Calculated properties

TiTa5 (space group P-6m2) by PBEsol -> volume 18 Å³/atom
MgLi2SiSTe3 (space group Cm) by PET-OMAD-S+D3(BJ) (machine-learned potential) -> volume 25 Å³/atom
Pt4As7N (space group R3) by PBEsol -> volume 17 Å³/atom
Ga3Fe4Ge (space group P4/mmm) by MACE-MPA-0 (machine-learned potential) (remark: doubtful: it relaxed to a cell whose proportions differ from the given one's by over 8%) -> volume 12 Å³/atom
Ta2FeBa3O9 (space group P-3m1) by r2SCAN -> volume 14 Å³/atom
SnGe2 (space group I41/amd) by PBEsol -> volume 27 Å³/atom
AlTiO3 (space group Pnma) by r2SCAN -> volume 9 Å³/atom
SnCo2Fe2Mn2Si (space group P-4m2) by PET-OMat-S (machine-learned potential) -> volume 12 Å³/atom
Sn6InNi4 (space group I-42m) by r2SCAN -> volume 20 Å³/atom
InNi2Zr2 (space group Cmmm) by PET-OMat-S (machine-learned potential) -> volume 18 Å³/atom
ZnHgCd3S5 (space group R3m) by PET-MAD-S 1.6 (machine-learned potential) -> volume 24 Å³/atom
MgCd2Se3 (space group Cc) by PET-OMat-S (machine-learned potential) -> volume 29 Å³/atom
BaY2NiO5 (space group Immm) by HSE06 (remark: not the ground state) -> volume 14 Å³/atom; vs experimental value: volume = 13.63 Å³/atom (294 K, diffraction)
RhNiCuGa (space group F-43m) by MACE-MPA-0 (machine-learned potential) -> volume 13 Å³/atom
InAlGa8As2P8 (space group C2) by MACE-MPA-0 (machine-learned potential) -> volume 22 Å³/atom
Ru2Ni2W (space group C2/m) by r2SCAN -> volume 13 Å³/atom
TaCaN2 (space group R-3m) by r²SCAN+SOC -> volume 12 Å³/atom
Bi4Pd8Ag3Y (space group I4/mmm) by PET-MAD-S 1.6 (machine-learned potential) (remark: doubtful: it relaxed to a cell whose proportions differ from the given one's by over 8%) -> volume 19 Å³/atom
YMnFeSi2 (space group I-4m2) by PBEsol -> volume 15 Å³/atom
Y6Cu6TeSe2 (space group P-62m) by PET-OMAD-S (machine-learned potential) -> volume 21 Å³/atom
GaPt2SrGe (space group P4/nmm) by r2SCAN -> volume 20 Å³/atom
SnGeSe4 (space group P1) by PET-OMat-S+D3(BJ) (machine-learned potential) -> volume 31 Å³/atom
PdNi2PtLa4 (space group Pmm2) by HISS -> volume 25 Å³/atom
Mg2InCuAl3Ge2 (space group Amm2) by HSE12s -> volume 18 Å³/atom